Calculated properties

As measured, Ge (Fd-3m) has a volume of 22.64 Å³/atom (298 K, diffraction). Calculations on Ge [P63/mmc] with PET-OMat-S (machine-learned potential) yield a volume of 19.4 Å³ per atom.

With PET-MAD-S 1.6 (machine-learned potential), we obtain for SnPbSi2Ge4 [Fmm2, orthorhombic] (-4.5% (001) biaxial strain) a volume of 24.5 Å³ per atom.

With DFT-PBEsol, we obtain for ZrWN2 [R-3m, rhombohedral] a volume of 10.8 Å³ per atom.

Calculations on TiNb7 [P2/m, monoclinic] with DFT-PBE yield a volume of 17.9 Å³ per atom.

With PET-MAD-S 1.6 (machine-learned potential), we obtain for B8N7P [Pm, monoclinic] (+1.6% [010] uniaxial strain) a volume of 6.6 Å³ per atom.

With PET-OMat-S (machine-learned potential), we obtain for WNb2VO8 [Pm] (-3% uniaxial strain along [100]) (remark: doubtful: it relaxed to a cell whose proportions differ from the given one's by over 8%) a volume of 11.9 Å³ per atom.

When Se (P21/c) is measured, the volume is 28.47 Å³/atom (173 K, diffraction). With vdW-DF2, we obtain for Se [Pmma] a volume of 26.8 Å³ per atom.

In experiments on NiCr2O4 (Fd-3m), the volume is 10.24 Å³/atom (302 K, diffraction). With DFT-PBEsol, we obtain for NiCr2O4 [Fd-3m] a volume of 9.9 Å³ per atom.

When unstrained ZnIn2Se4 (I-4) is measured, the volume is 26.60 Å³/atom (diffraction). With PET-MAD-S 1.6 (machine-learned potential), we obtain for ZnIn2Se4 [Aem2, orthorhombic] (-2.4% (001) biaxial strain) a volume of 26.7 Å³ per atom.

As measured, InSb (F-43m) has a volume of 33.85 Å³/atom (diffraction). Calculations on InSb [Immm, orthorhombic] with DFT-PBEsol yield a volume of 26.6 Å³ per atom.

Calculations on Ag3Cu3Sb2 [Pmm2, orthorhombic] with PET-OMat-S (machine-learned potential) yield a volume of 17.7 Å³ per atom.

With r2SCAN+D3(BJ), we obtain for ordered In0.5Ga0.5Se [R3m, rhombohedral] a volume of 26.9 Å³ per atom.